Simulation summary

* MoSSe (P-3m1), freestanding sheet, 5-layer-thick film: HSE06@PBE computed energy gap 1.15 eV; vs experiment: MoSSe (P3m1): band gap = 1.96 eV (film, 1 layer, 13 K, scanning tunnelling spectroscopy)
* PbSnTe2 (P4/mmm), (110) surface, 19.4 Å film: r²SCAN computed energy gap 0.75 eV
* CaTiN2 (I-42d): vdW-DF-C09 computed energy gap 2.47 eV
* lead zirconate titanate 50/50 (P4mm): HSE03 computed energy gap 3.50 eV
* Zn5SSe4 (R3m): optB88-vdW computed energy gap 1.29 eV; vs experiment: ZnS0.2Se0.8 (P63mc): band gap = 2.84 eV (nanostructure, UV-vis absorption edge)
* 3R-MoS2 (R3m), sheet, 1 layer: HSE06@PBE (remark: doubtful: the step to a band edge, which was taken from another method's bands, may not hold here) computed energy gap 2.44 eV
* RuNiAl2 (P4/mmm), (110) surface, 8.5 Å film: PBE computed energy gap 0.00 eV
* Ni2Cu3 (C2/m), (001) surface, film thickness 3.9 Å: PBEsol computed energy gap 0.00 eV
* GeLuScTiO6 (R3): HSEsol computed energy gap 2.87 eV
* PtAuIn4 (R-3m), (11-20) surface, 7.0 Å film: PBE computed energy gap 0.00 eV
* Ge2SeTe (P21/m), freestanding sheet, 1L: rev-vdW-DF2 computed energy gap 1.02 eV
* baddeleyite-type hafnium dioxide: LDA computed energy gap 3.74 eV; vs experiment: band gap = 5.8 eV (monoclinic)